With r²SCAN+rVV10, we obtain for EuGdAgTe₃ [P2₁/m] an enthalpy of formation of -1.39 eV/atom.
Calculations on SmRe₄Si₂ [P4₂/mnm] with r2SCAN yield an enthalpy of formation of -0.49 eV/atom.
With r2SCAN, we obtain for Ba₂Sn₈Bi [P1̄] an enthalpy of formation of -0.29 eV/atom.
Calculations on LaPt₂GaAl [P4/nmm] with r2SCAN yield an enthalpy of formation of -1.13 eV/atom.
Calculations on KNaGe₂Cl₆ [C2/c] with r²SCAN+rVV10 yield an enthalpy of formation of -1.45 eV/atom.
Calculations on Hf₃Fe₇Co₂ [R3̄m] with r2SCAN yield an enthalpy of formation of -0.17 eV/atom.
Calculations on Hf2Ni5Ir [Pbam] with r2SCAN yield an enthalpy of formation of -0.55 eV/atom.
Calculations on Sr₃Si₄ [Immm] with r2SCAN yield an enthalpy of formation of -0.48 eV/atom.
Measurements on NbMn2 (C14 Laves, MgZn2-type, P63/mmc) find a formation enthalpy of -45.04 kJ/mol (298 K, drop isoperibolic calorimetry in Ni bath). With r2SCAN, we obtain for NbMn₂ [Fd3̄m] an enthalpy of formation of 0.00 eV/atom.
Calculations on Bi₃AmRu₄O₁₄ [R3̄m] with r2SCAN yield an enthalpy of formation of -1.46 eV/atom.
Calculations on Fr2NpO3 [Cmc21] with r²SCAN+rVV10 yield an enthalpy of formation of -2.48 eV/atom.
With r2SCAN, we obtain for Sr₃Pd₇Cu₂ [R3̄m] an enthalpy of formation of -0.53 eV/atom.
With r2SCAN, we obtain for NaMnTiS₃ [P1̄] an enthalpy of formation of -1.35 eV/atom.
Calculations on Mg₂Ag₄Au₃ [C2/m] with r2SCAN yield an enthalpy of formation of -0.27 eV/atom.
With r2SCAN, we obtain for Y₂TiPt₃Si₄ [P4̄m2] an enthalpy of formation of -1.10 eV/atom.
With r2SCAN, we obtain for La₂HfRh₄As₃ [P4̄m2] an enthalpy of formation of -1.07 eV/atom.
Calculations on LiGa(PO₄)F [P1̄] with r2SCAN yield an enthalpy of formation of -2.53 eV/atom.
Calculations on YbMnSb₂ [P4/nmm] with r2SCAN yield an enthalpy of formation of -0.70 eV/atom.
With r2SCAN, we obtain for ScPd₆As [P4/mmm] an enthalpy of formation of -0.53 eV/atom.
With r2SCAN, we obtain for Mg₂CrRh₉ [P4/mmm] an enthalpy of formation of -0.19 eV/atom.
Calculations on La5Zn2Ga5 [C2/m] with r2SCAN yield an enthalpy of formation of -0.57 eV/atom.
Calculations on MgPtGe₂ [Cmcm] with r2SCAN yield an enthalpy of formation of -0.40 eV/atom.
With r2SCAN, we obtain for Ba₃Dy₂O₅Cl₂ [I4/mmm] an enthalpy of formation of -3.34 eV/atom.
Calculations on La₂NiPtP₂ [P6̄m2] with r2SCAN yield an enthalpy of formation of -1.40 eV/atom.
With r2SCAN, we obtain for SrCu₂Si [P6₃/mmc] an enthalpy of formation of -0.32 eV/atom.
With r²SCAN+rVV10, we obtain for Li₂PuSnBr₈ [P1̄] an enthalpy of formation of -1.41 eV/atom.
With r²SCAN+U, we obtain for LiCo2O4 [P2/m] an enthalpy of formation of -1.36 eV/atom.
Calculations on CrRuAs [P6̄2m] with r2SCAN yield an enthalpy of formation of -0.27 eV/atom.
Calculations on Ba₂NdMoO₆ [C2/m] with r²SCAN+U yield an enthalpy of formation of -2.99 eV/atom.
Calculations on PbBeCrF₆ [P1] with r²SCAN+U yield an enthalpy of formation of -2.90 eV/atom.
With r2SCAN, we obtain for HfVAl [Amm2] an enthalpy of formation of -0.32 eV/atom.
Calculations on Ca₆Ag₁₆P [Im3̄m] with r2SCAN yield an enthalpy of formation of -0.34 eV/atom.